Computed values

Q: What does DFT-PBEsol give for Cs2ThCl5I (I4mm)?
A: The volume is 36.9 Å^3/atom.

Q: What does DFT-PBEsol give for CrVO4-type indium phosphate?
A: The static relative permittivity is 7.8.

Task: estimate the DFT-PBEsol result for CuAgGaBO4 (I-4).
Answer: E_f -1.35 eV atom⁻¹

Task: estimate the PBE0 result for SrRuHgH6 (R3m).
Answer: volume 11.4 Å^3/atom

Q: What does DFT-PBEsol give for beta-NaFeO2-type magnesium silicon nitride (+2.4% uniaxial strain along [100], other dimensions held) (remark: without LO-TO splitting)?
A: The maximum zone-center phonon frequency (no LO-TO splitting) is 932 cm^-1.
In the lab, unstrained MgSiN2 (wurtzite-derived orthorhombic, Pna21) shows a highest zone-centre phonon of 1026 cm⁻¹ (powder, Raman).

Q: What does PBE0 give for tetragonal zirconia?
A: The calculated band gap Eg is 6.48 eV.
Experiment gives it a band gap of 5.8 eV (tetragonal).

Task: estimate the HSE06+D3(BJ) result for WMoS3Te (P3m1).
Answer: calculated band gap Eg 0.56 eV

Task: estimate the DSH+SOC result for Rb2LuGaBr6 (R-3).
Answer: calculated band gap Eg 5.14 eV

Task: estimate the MACE-MPA-0 (machine-learned potential) result for ZrAgAl (P-6m2) (+1.5% uniaxial strain along [0001], other dimensions held).
Answer: minimum optical phonon frequency ω_min at the Γ point (imaginary modes negative) 91.24 cm^-1

Task: estimate the DD-RSH-CAM result for LaYTa2O8 (P2) (+1.2% biaxial strain in the (001) plane).
Answer: calculated band gap Eg 6.82 eV

Q: What does DFT-PBEsol give for Pt2AgB (P-3m1)?
A: The minimum optical phonon frequency ω_min at the Γ point (imaginary modes negative) is 101.9 cm^-1, the phonon-limited in-plane resistivity ρab at room temperature is 20.72 μΩ-cm, the 300 K lattice-scattering resistivity along c is 12.03 μΩ-cm, the λ is 0.365 and the electron MFP at room temperature is 9.387 nm.

Q: What does DFT-r2SCAN give for CaBi2 (P21/m) (on the lattice of CaSb2)?
A: The calculated band gap Eg is 0.00 eV.
When unstrained CaBi2 (Cmcm) is measured, the band gap is 0 eV (a metal, no gap).

Task: estimate the r2SCAN+D3(BJ)-ATM+SOC result for orthorhombic bismuth metasilicate (Cmc21) (-3% uniaxial strain along [100]).
Answer: calculated band gap Eg 2.80 eV

Task: estimate the SevenNet-l3i5 (machine-learned potential) result for W3Mo (Cmmm) (on the lattice of W3Cr) (remark: without LO-TO splitting).
Answer: maximum zone-center phonon frequency (no LO-TO splitting) 231 cm^-1

Task: estimate the HSEsol+SOC result for Cd2HgZn3S6 (P3m1).
Answer: calculated band gap Eg 1.74 eV

Q: What does Stillinger-Weber (force field) give for HgZn4SeTe4 (Cm) (+1.5% biaxial strain in the (001) plane, other dimensions held) (remark: without LO-TO splitting)?
A: The maximum zone-center phonon frequency (no LO-TO splitting) is 295 cm^-1.